Crystal & Symmetry & System & Method & Remark & Result & measured \\
\hline
AlInSe$_{2}$ & I$\bar{4}$2d & under 0.5 GPa & GGA-PBEsol & - & calculated E$_{gap}$ 0.97 eV & - \\
C$_{24}$H$_{12}$ (coronene) & P2$_{1}$/c & - & M06-2X & - & calculated minimum direct energy gap 5.323 eV & C24H12 (P21/c): optical gap 2.8 eV (film, 100 nm, electron energy-loss spectroscopy) \\
hexagonal La2O2S & P-3m1 & +1.5% biaxial strain in the (0001) plane & optB86b-vdW & - & strain energy 4.669 meV per atom; mean in-plane stress σ$_{∥}$ (positive = tensile) 2.590 GPa & - \\
ZrHfSi$_{2}$ & P4/mmm & - & WC & - & calculated E$_{gap}$ 0.00 eV & - \\
Co$_{3}$Fe$_{2}$ & P3m1 & under uniaxial strain of -2% in the [0001] direction & PBEsol+DMFT & - & largest screened d-shell local moment in the paramagnetic phase 1.190 μB; highest instantaneous on-site magnetic moment of the d electrons 2.149 μB; quasiparticle mass renormalisation 2.093 & - \\
MoV$_{2}$S$_{8}$ & Cmm2 & under 1 GPa & r²SCAN+D3(BJ) & - & d$_{max}$ from S to its first coordination shell 2.379 Å; volume change -4.151 % & - \\
RaLi$_{2}$GeSe$_{4}$ & I$\bar{4}$2m & - & GGA-PBEsol & - & cell volume per atom 26.0 A^3/atom & - \\
Al$_{2}$In$_{3}$Sb$_{2}$As$_{3}$ & Imm2 & - & GGA-PBEsol & - & E$_{f}$ -0.18 eV/atom & - \\
CCl$_{2}$F$_{2}$ (dichlorodifluoromethane) & Fdd2 & under 4 GPa & r²SCAN+D3(BJ) & - & CBM effective mass 2.13 m0 & - \\
ZnLi$_{2}$SiS$_{4}$ & I$\bar{4}$ & - & GGA-PBEsol & - & cell volume per atom 19.1 A^3/atom & - \\
PdSnTeSe3 & P21 & +2% uniaxial strain along [010], other dimensions held & HSE & - & calculated minimum direct energy gap 0.915 eV & - \\
Al$_{12}$MoNb$_{2}$ & Cm & under uniaxial strain of +0.5% in the [010] direction & GGA-PBEsol & - & N(E) within ~0.4 eV of E$_{F}$ 0.458 states/eV per atom; strain energy 0.203 meV per atom; uniaxial stress (+ tensile, − compressive) 0.934 GPa & - \\
Al$_{2}$WTi$_{2}$ & P4/mbm & - & GGA-PBEsol & - & K$_{0}$ 151 GPa & - \\
Zn$_{2}$CdSeTe$_{2}$ & P3m1 & - & Stillinger-Weber (force field) & - & cell volume per atom 28.0 A^3/atom & - \\
NiSi$_{2}$ (nickel disilicide) & Fm$\bar{3}$m & (001) biaxial strain, ε = -0.75% & WC & - & cell volume per atom 13.1 A^3/atom & unstrained NiSi2 (Fm-3m): volume 13.17 Å³/atom (diffraction) \\
Ga$_{3}$AlTeSeS$_{2}$ & P1 & - & MACE-MPA-0+D3(BJ) (machine-learned potential) & - & cell volume per atom 24.4 A^3/atom & - \\
AuCo$_{5}$ & Cmmm & at the lattice parameters of Pd$_{5}$Au & r²SCAN & - & mean nearest-neighbour (NN) spacing 2.713 Å; average distance from the Co site to its 12 nearest neighbors 2.786 Å & - \\
chalcopyrite copper aluminum diselenide & - & ε$_{biax}$ = +3% in the (100) plane, all other strains zero & GGA-PBEsol & - & CBM effective mass 0.09 m0 & - \\
NaScAg2Cl6 & R3 & at 6 GPa & r²SCAN & doubtful & CBM effective mass 2.69 m0 & - \\
GaCuV$_{2}$ & Ama2 & - & MACE-MPA-0 (machine-learned potential) & - & lowest zone-center optical phonon frequency (negative if imaginary) 76.65 cm⁻¹ & - \\
FeScO$_{3}$ & R$\bar{3}$c & - & rSCAN & - & largest single-site spin moment (m$_{max}$) 4.158 μB & FeScO3 (R3c): ordered moment 3.71 μB (for Fe, roughly, at 5 K) \\
GaIr$_{3}$Ge$_{2}$ & P6/mmm & at the lattice parameters of Co$_{3}$GaGe$_{2}$ & GGA-PBEsol & - & N(E) within ~0.2 eV of E$_{F}$ 0.457 states/eV per atom & - \\
Zr$_{2}$Al$_{4}$C$_{5}$ & R$\bar{3}$m & (10$\bar{1}$0) biaxial strain, ε = +1.5% & r²SCAN & - & N(E) within ~0.4 eV of E$_{F}$ 0.152 states/eV per atom; strain energy 6.832 meV per atom; mean in-plane stress σ$_{∥}$ (positive = tensile) 6.021 GPa & - \\
CuPt$_{5}$P & P4/mmm & (001) biaxial strain, ε = +1.5% & WC & - & calculated E$_{gap}$ 0.00 eV & - \\